DFT results

Compound	Space group	experimental value	Theory	Remark	Theoretical band gap Eg [eV]
orthorhombic magnesium silicon nitride	Pna2₁	band gap = 5.6 eV (X-ray emission and absorption)	DFT-HSE06	-	5.55
Li₂Mn₂Te₃	P3̄m1	-	r2SCAN+rVV10	-	1.92
Ba₂ZnWO₆ (barium zinc tungstate)	Fm3̄m	-	r2SCANh	-	4.31
LiAlMo₄O₈	P6₃mc	-	r2SCAN+U	-	2.95
Be₄Ni₃Al₅O₁₆	P1	-	DFT-HSE06	-	2.17
stannite-type copper cobalt germanium sulfide	-	-	DFT-HSE06	-	1.89
B₁₂OS	R3m	-	DFT-HSE06	-	3.27
TiCr₂Ir₃	P6₃/mmc	-	DFT-r2SCAN	-	0.00
Sr₂ScO₃Cl	P4/nmm	-	DFT-HSE06	-	5.55
Ge₂MoS₇	P2	-	r2SCAN+rVV10	-	1.71
MnFe₂B	Pnma	-	DFT-PBEsol	-	0.00
NaInGe	P4/nmm	-	DFT-HSE06	-	0.00
NaAuF₂	R3̄m	-	DFT-HSE06	-	2.84
LaMnPO	P4/nmm	band gap = 1.0 eV (295 K, infrared transmission)	DFT-HSE06	-	1.85
Cr₄Si₃	I222	-	DFT-r2SCAN	-	0.00
Mo₂Se₅	P1	-	r2SCAN+rVV10	-	1.21
ordered HgTe₀.₅Se₀.₅	P2/m	-	r2SCAN+rVV10	-	0.29
LiLuScTaO6	Pm	-	DFT-r2SCAN	-	4.37
Sc₅C₃As	Pnnm	-	DFT-r2SCAN	-	0.00
Mn₃O₂Se	C2/c	-	DFT-HSE06	-	1.76
SeO₂ (selenium(IV) oxide)	Cccm	-	DFT-HSE06	-	5.21
AgHgF2	I4/mmm	-	DFT-HSE06	-	0.72
SmScS₂	R3̄m	-	DFT-r2SCAN	4f levels left out	0.00
NaFeSiBO₆	P2₁	-	DFT-HSE06	-	1.32